NiAs-type IrSn (P63/mmc), -0.8% biaxial strain in the (0001) plane; r2SCAN meta-GGA; resistivity times mean free path, ρλ (in the basal plane) 9.853 10⁻¹⁶ Ω m²; resistivity times mean free path, ρλ (along c) 14.84 10⁻¹⁶ Ω m²; energy relative to the unstrained cell 2.038 meV/atom; mean in-plane stress, positive in tension -2.101 GPa
antifluorite Li₂Se (#225), under an applied pressure of 2 GPa; PET-OMat-S+D3(BJ) (machine-learned potential); volume 15.9 Å³ per atom; vs observed: Li2Se (Fm-3m) at ambient pressure: volume 18.05 Å³/atom (diffraction)
TaMo₂CN₂ (#156); PET-MAD-S 1.6 (machine-learned potential); elastic constant C44 148.1 GPa; Poisson's ratio (Hill average) 0.248; longitudinal speed of sound in a polycrystal 6.662 km/s; transverse speed of sound in a polycrystal 3.854 km/s; elastic Debye temperature 581.8 K
antifluorite Li₂O, under biaxial strain of -1.2% in the (111) plane; rigid-ion Morse (force field); volume 8.1 Å³ per atom; vs observed: unstrained Li2O (Fm-3m): volume 8.18 Å³/atom (diffraction)
BN (F-43m), +3% biaxial strain in the (110) plane; GFN1-xTB (tight binding); calculated band gap 8.68 eV; vs observed: unstrained BN (cubic, F-43m): band gap 6.1 eV
Al₄P₃As (#115); GGA-PBEsol; elastic constant C13 63.18 GPa; elastic constant C33 121.8 GPa; elastic constant C44 57.37 GPa; Poisson's ratio (Hill average) 0.274; Vickers hardness (empirical estimate) 6.674 GPa; longitudinal speed of sound in a polycrystal 7.229 km/s
zincblende ZnSe (#216), under an applied pressure of 1 GPa; GGA-PBEsol; calculated band gap 1.29 eV; vs observed: ZnSe (F-43m) at ambient pressure: band gap 2.58 eV (298 K, direct)
cubic antiperovskite Ca₃NSb, under biaxial strain of -2% in the (111) plane; r2SCAN meta-GGA; volume 22.2 Å³ per atom; vs observed: unstrained Ca3NSb (Pm-3m): volume 22.87 Å³/atom (diffraction)
B2 MgAu, under uniaxial strain of -1.6% in the [001] direction; GGA-PBEsol; lowest optical phonon at the zone centre (negative if imaginary) 202.7 cm⁻¹; resistivity from phonons at 300 K (in the basal plane) 5.721 μΩ cm; resistivity from phonons at 300 K (along c) 5.751 μΩ cm; electron-phonon coupling constant λ 0.372; electrons' mean free path at 300 K 16.42 nm
CdTe (#36); PET-OMAD-S (machine-learned potential); bulk modulus 40 GPa; vs observed: CdTe (zincblende, F-43m): bulk modulus 42 GPa (powder, high-pressure XRD)
D022 NbAl₃, +2% [110] uniaxial strain, lateral dimensions fixed; WC; density of states within about 0.2 eV of the Fermi level 0.135 states/eV per atom
fcc Ir (#225), under uniaxial strain of +1.2% in the [001] direction; GGA-PBE; density of states within about 0.2 eV of the Fermi level 0.960 states/eV per atom; mean Fermi velocity 7.684 10⁵ m/s; Drude plasma energy (mean over directions) 10.41 eV; Drude plasma energy (in the basal plane) 10.40 eV; Drude plasma energy (along c) 10.44 eV; resistivity times mean free path, ρλ (mean over directions) 3.729 10⁻¹⁶ Ω m²; vs observed: Ir (Fm-3m): product of resistivity and mean free path 3.8 10⁻¹⁶ Ω m² (film, 295 K, by Fuchs' model, Fuchs-Sondheimer fit of resistivity against thickness)